Calculated properties

We ran LDA on layered hexagonal (held flat) AlN with Lu on 8.33% of the cation sites (clamped to the wurtzite phase's (0001) plane at +2% biaxial strain, one quasi-random Al44Lu4N48 cell) (remark: not checked against measurements) and found that its lattice constant a is 3.202 Å and its lattice constant c is 4.322 Å.

When wurtzite GaN with Zn on 8.33% of the cation sites and Ti on 8.33% of the cation sites ((0001) film at -2% biaxial strain, one quasi-random Ga40Zn4Ti4N48 cell) is calculated with r²SCAN+rVV10 (remark: not checked against measurements), the lattice constant a is 3.132 Å and the lattice constant c is 5.235 Å.

When wurtzite ZnO with Ca on 8.33% of the cation sites ((0001) film at -2% biaxial strain, one quasi-random Zn44Ca4O48 cell) is calculated with PBEsol (remark: not checked against measurements), the lattice constant a is 3.207 Å and the lattice constant c is 5.347 Å.

When NbNiAs2 (Pnma) (axes b < a < c) is calculated with r²SCAN, the lattice constant a is 5.610 Å, the lattice constant b is 3.501 Å and the lattice constant c is 12.577 Å. Measurements on it find a = 5.624, b = 3.51, c = 12.496 Å (diffraction, on the paper's own axes).

When planar-constrained hexagonal h-GaN with 12.5% of the cations replaced by Ca and 12.5% by Ti (zero pressure, one Ga36Ca6Ti6N48 SQS) is calculated with LDA (remark: not checked against measurements), the lattice constant a is 3.388 Å and the lattice constant c is 4.572 Å.

When MgAg2In (Fm-3m) is calculated with RPBE (remark: the lattice has imaginary phonons at 295 K in one or more functionals), the lattice constant a is 6.8604 Å.

When perovskite SrHfO3 with 4 Ba for Sr in 8 formula units (one quasi-random cell, stress-free, space group Pmm2, pseudocubic axes a ≤ b ≤ c) is calculated with r²SCAN+rVV10 (remark: not checked against measurements), the lattice constant a is 4.117 Å, the lattice constant b is 4.117 Å, the lattice constant c is 4.138 Å, the volume per formula unit is 70.14 Å³ and the mean bond angle at the anions that join octahedra is 165.7 degrees.

We ran PBEsol on Li2PdAl (F-43m) and found that its lattice constant a is 6.0355 Å. Experiment gives it a = 6.033 Å (diffraction).

When layered hexagonal (held flat) Al0.75Sc0.25N with B on 8.33% of the cation sites (clamped to the wurtzite phase's (0001) plane at +2% biaxial strain, one quasi-random Al32Sc12B4N48 cell) is calculated with PBEsol (remark: not checked against measurements), the lattice constant a is 3.275 Å and the lattice constant c is 4.429 Å.

We ran LDA on rutile-phase TiO2 containing 1 Al and 1 Ta in place of Ti atoms per 8 formula units (fully strained (110) epilayer on MoO2, lowest-energy configuration sampled, SG Cm, axes as in ideal rutile, a ≤ b) (remark: not checked against measurements; for one orientation of the dopants) and found that its lattice constant a is 4.706 Å, its lattice constant b is 4.706 Å, its lattice constant c is 2.758 Å, its volume per formula unit is 30.50 Å³ and its largest deviation of a cell angle from 90° is 3.0 degrees.

When YRh2Si (P63/mmc) is calculated with r²SCAN, the lattice constant a is 5.516 Å and the lattice constant c is 15.046 Å.

When Ca/Ge co-substituted wurtzite AlN with cation-site fractions of 12.5% Ca and 12.5% Ge (zero pressure, one Al36Ca6Ge6N48 SQS) is calculated with HSE06 (remark: not checked against measurements), the lattice constant a is 3.191 Å and the lattice constant c is 5.088 Å.

When L10 TiGa (P4/mmm) is calculated with r²SCAN, the lattice constant a is 2.795 Å and the lattice constant c is 3.9524 Å.

When polar orthorhombic (Pca21) Hf0.5Zr0.5O2 with Ti on 3.12% of the cation sites (stress-free, one quasi-random Zr16Hf15TiO64 cell) is calculated with r²SCAN (remark: not checked against measurements), the lattice constant a is 5.266 Å, the lattice constant b is 5.041 Å and the lattice constant c is 5.072 Å.

When NbRh3 (Pm-3m) is calculated with r²SCAN, the lattice constant a is 3.8667 Å. In experiments on it, a = 3.857 Å (diffraction).

We ran r²SCAN on polar orthorhombic Hf0.5Zr0.5O2 (space group 29) with cation-site Lu at 6.25% and compensating O vacancies on 1.56% of the O sublattice (zero pressure, one Hf15Zr15Lu2O63 SQS) (remark: not checked against measurements) and found that its lattice constant a is 5.272 Å, its lattice constant b is 5.062 Å and its lattice constant c is 5.101 Å.

We ran LDA on polar orthorhombic HfO2 (space group 29) with cation-site Pb at 9.38% and compensating O vacancies on 4.69% of the O sublattice (zero pressure, one Hf29Pb3O61 SQS) (remark: not checked against measurements) and found that its lattice constant a is 5.227 Å, its lattice constant b is 4.968 Å and its lattice constant c is 5.060 Å.

We ran LDA on polar orthorhombic ZrO2 (space group 29) with cation-site In at 6.25% and compensating O vacancies on 1.56% of the O sublattice ((001) film, +2% biaxial strain, one Zr30In2O63 SQS) (remark: not checked against measurements) and found that its lattice constant a is 5.316 Å, its lattice constant b is 5.125 Å and its lattice constant c is 4.983 Å.

When Y/F co-substituted polar orthorhombic ZrO2, Y at 6.25% of the cation sublattice and F at 3.12% of the anion sublattice (zero pressure, one Zr30Y2O62F2 SQS) is calculated with r²SCAN+rVV10 (remark: not checked against measurements), the lattice constant a is 5.287 Å, the lattice constant b is 5.078 Å and the lattice constant c is 5.108 Å.

We ran PBEsol on Zn-doped wurtzite Al0.67Sc0.33N with 12.5% cation substitution and compensating N vacancies on 4.17% of N sites (zero pressure, one Al26Sc16Zn6N46 SQS) (remark: not checked against measurements) and found that its lattice constant a is 3.316 Å and its lattice constant c is 4.924 Å.

When wurtzite-structure ZnO with 8.33% of its cation sites occupied by Be (zero pressure, one Zn44Be4O48 SQS) is calculated with r²SCAN+rVV10 (remark: not checked against measurements), the lattice constant a is 3.178 Å and the lattice constant c is 5.122 Å.

When HfO2 (Pca2₁) doped with Ce at 6.25% of the cation sublattice ((001) film, +3% biaxial strain, one Hf30Ce2O64 SQS) is calculated with r²SCAN+rVV10 (remark: not checked against measurements), the lattice constant a is 5.409 Å, the lattice constant b is 5.197 Å and the lattice constant c is 4.991 Å.

When rutile-type TiO2 ((111) film strained to 25% of the lattice mismatch with RuO2, space group C2/m, ideal rutile axes with a ≤ b) is calculated with LDA (remark: not checked against measurements), the lattice constant a is 4.536 Å, the lattice constant b is 4.536 Å, the lattice constant c is 2.927 Å, the volume per formula unit is 30.12 Å³ and the largest deviation of a cell angle from 90° is 0.4 degrees.

When rs-MgO ((001) film pseudomorphic on TiN, I4/mmm phase, pseudocubic notation with a ≤ b) is calculated with r²SCAN+rVV10 (remark: not checked against measurements; functionals give different space groups), the lattice constant a is 4.224 Å, the lattice constant b is 4.224 Å, the lattice constant c is 4.166 Å and the volume per formula unit is 18.58 Å³.

When SrAg2Si2 (I4/mmm) is calculated with RPBE, the lattice constant a is 4.4664 Å and the lattice constant c is 10.6416 Å. Experimentally, it has a = 4.383, c = 10.464 Å (X-ray powder diffraction).

When wurtzite-structure Al0.67Sc0.33N with 8.33% of its cation sites occupied by Ga ((0001) film, -3% biaxial strain, one Al28Sc16Ga4N48 SQS) is calculated with LDA (remark: not checked against measurements), the lattice constant a is 3.150 Å and the lattice constant c is 5.138 Å.

We ran PBEsol on wurtzite-structure AlN with 16.7% of its cation sites occupied by B ((0001) film, +2% biaxial strain, one Al40B8N48 SQS) (remark: not checked against measurements) and found that its lattice constant a is 3.085 Å and its lattice constant c is 4.786 Å.

We ran PBEsol on rutile-type TiO2 ((001) film strained to 50% of the lattice mismatch with IrO2, space group P42/mnm, ideal rutile axes with a ≤ b) (remark: not checked against measurements) and found that its lattice constant a is 4.533 Å, its lattice constant b is 4.533 Å, its lattice constant c is 2.965 Å and its volume per formula unit is 30.46 Å³.

When Ca/Hf co-substituted wurtzite GaN with cation-site fractions of 25% Ca and 25% Hf (zero pressure, one Ga24Ca12Hf12N48 SQS) is calculated with r²SCAN+rVV10 (remark: not checked against measurements), the lattice constant a is 3.450 Å and the lattice constant c is 5.283 Å.

We ran PBEsol on wz-ZnO with Ge and compensating vacancies on 4.17% and 4.17% of the cation lattice sites, respectively (zero pressure, one Zn44Ge2O48 SQS) (remark: not checked against measurements) and found that its lattice constant a is 3.230 Å and its lattice constant c is 5.206 Å.

We ran PBEsol on wz-AlN with Si and compensating vacancies on 18.8% and 6.25% of the cation lattice sites, respectively (zero pressure, one Al36Si9N48 SQS) (remark: not checked against measurements) and found that its lattice constant a is 3.085 Å and its lattice constant c is 4.951 Å.

We ran LDA on zinc-blende-type Al0.67Sc0.33N alloyed with Ca and Si at cation fractions of 4.17% and 4.17%, respectively (zero pressure, one Al28Sc16Si2Ca2N48 SQS) (remark: not checked against measurements) and found that its lattice constant a is 4.518 Å.